When GaAl2B2N5 (space group R3m) (R3m order with 25% unlike pairs) is calculated with GGA-PBEsol, the cell length a is 2.917 Å, the c-axis lattice parameter is 35.95 Å, the density ρ is 4.050 g/cc and the average nearest-neighbor distance is 1.696 Å. When V2Te3 (space group P-31c) is calculated with PET-OMat-S (machine-learned potential), the formation energy is -0.31 eV atom⁻¹. We ran HSE06@PBE on TaSbO5 (space group Pmma) and found that its computed Eg^dir is 2.274 eV. We ran RPBE on WS2 (space group P63/mmc) (+1% uniaxial deformation along [11-20]) (remark: doubtful: it includes the strain energy of another functional's geometry) and found that its E_strained − E_unstrained is -3.498 meV atom⁻¹. We ran PET-OMAD-S (machine-learned potential) on 6H-SiC (space group P63mc) (initial symmetry P63mc, configuration 2) and found that its ΔE (vs. R3m phase) is 0.29 meV atom⁻¹. We ran PBE+D3(BJ) on WTiSSe3 (space group P3m1) and found that its formation energy is -0.84 eV atom⁻¹. When CoPt2Ni9 (space group P4/mmm) is calculated with GGA-PBE, the density ρ is 11.48 g/cc, the average nearest-neighbor distance is 2.517 Å, the cell length a is 3.619 Å, the c-axis lattice parameter is 10.79 Å and the ⟨d⟩ from the Co site to its 12 NNs is 2.503 Å. When ZrGeO4 (space group P21) is calculated with GW (G0W0 from PBE), the computed VBM–CBM gap is 4.96 eV. When TiHfN2 (space group P4/mmm) (+0.8% uniaxial deformation along [110]) is calculated with r²SCAN, the cell volume per atom is 10.7 Å³ per atom. When Ru3Mo2 (space group P-3m1) (at 5 GPa) is calculated with r²SCAN, the relative volume variation is -1.635 %. We ran WC on BiCuCoAg (space group P3m1) and found that its DOS near EF (about ±0.2 eV) is 0.808 states/eV per atom, its mean carrier speed at the Fermi energy is 2.477 10⁵ m/s, its DOS spin polarization near EF is -35.97 % and its maximum spin magnetic moment on a single atom is 0.959 Bohr magnetons. When GaP (space group P63/mmc) is calculated with PET-MAD-S 1.6 (machine-learned potential), the cell volume per atom is 17.0 Å³ per atom. Experimentally, GaP (F-43m) has a volume of 20.24 Å³/atom (diffraction).